crystal	space group	system	theory	atomic volume [Å^3/atom]	expt.
hexagonal Zr5CdPb3	P63/mcm, No. 193	-	DFT (r2SCAN)	23	-
trigonal PbSiTe3	P-31m, No. 162	-	r2SCAN+rVV10	32	-
tetragonal MgAl2GeN4	I-42m, No. 121	-	hybrid DFT (HSE06)	11	-
triclinic AgTa2F12	P-1, No. 2	-	r2SCAN+rVV10	14	volume = 14.84 Å³/atom (diffraction)
cubic Mn3Co4Al	Im-3m, No. 229	-	DFT (r2SCAN)	11	-
tetragonal Th2NiC2	I4/mmm, No. 139	-	DFT (r2SCAN)	17	-
trigonal ZrSeS	P3m1, No. 156	-	r2SCAN+rVV10	24	-
cubic La12Co6Ag	Im-3, No. 204	-	DFT (r2SCAN)	28	-
hexagonal PrPd2Ga3	P6/mmm, No. 191	-	DFT (PBEsol)	18	-
triclinic Au2I3Br	P-1, No. 2	-	r2SCAN+rVV10	35	-
tetragonal HfFeAl5	P4/mmm, No. 123	-	DFT (r2SCAN)	16	-
rhombohedral GdCuO2	R-3m, No. 166	-	r2SCAN+U	16	-
rhombohedral Zn4TeSe3	R3m, No. 160	-	HSEsol	24	-
orthorhombic Y4FeGe8	Pmm2, No. 25	-	DFT (r2SCAN)	21	-
tetragonal TaGaAl2	I4/mmm, No. 139	-	DFT (r2SCAN)	16	-
rhombohedral TiV2C2	R-3m, No. 166	-	DFT (r2SCAN)	11	-
cubic Sr3Ga2O6	Pa-3, No. 205	spin polarization neglected	DFT (r2SCAN)	16	-
tetragonal MgZn3S4	I-42m, No. 121	-	HSEsol	20	-
tetragonal SnGe2Si	I-42d, No. 122	-	DFT (r2SCAN)	25	-
Sc5Te4	I4/m	no spin	DFT (r2SCAN)	27	-
hexagonal SrHgSn	P63mc, No. 186	-	r2SCAN+rVV10	29	-
AlSiP3	Pnma	-	DFT (r2SCAN)	18	volume = 17.61 Å³/atom (diffraction)
pyrochlore Lu2Mn2O7	-	-	DFT (r2SCAN)	11	-
orthorhombic Mn3Ga2Al	Cmmm, No. 65	-	DFT (r2SCAN)	14	-